| Formula | Space group | System | Method | Remark | Result | experiment |
|---|---|---|---|---|---|---|
| hexagonal Ga₂Lu₃Mn₃Si | P-6 | (0001)-layered antiferromagnetic order | PBEsol | - | magnetic moment 0.0 μ_B/atom | - |
| rhombohedral AsBInN | R3m | - | MACE-MPA-0 (machine-learned potential) | - | ΔEf 0.0 eV per atom | - |
| orthorhombic O₆Pb₂RuTa | Pmm2 | - | PBEsol | - | theoretical VBM–CBM gap 0.0 eV | - |
| monoclinic CdClGaS₂ | P2/m | - | PBE | without LO-TO splitting | ω_max(Γ) 361 1/cm | - |
| monoclinic Si₄Ti₃W | Pm | uniaxial strain ∥ [100]: +0.5% | PET-OMat-S (machine-learned potential) | - | strain energy 0.351 meV per atom; uniaxial normal stress (compression negative) 1.484 GPa | - |
| tetragonal Hf₂Mg₃O₉Zr | P4/mmm | - | SevenNet-0 (machine-learned potential) | without LO-TO splitting | ω_max(Γ) 843 1/cm | - |
| monoclinic MoS₅Zr | Pm | - | PBE | - | cell volume per atom 24 Å³/atom | - |
| β-GeTe | - | - | PBEsol | - | cell volume per atom 26 Å³/atom | volume 26.81 Å³/atom (diffraction) |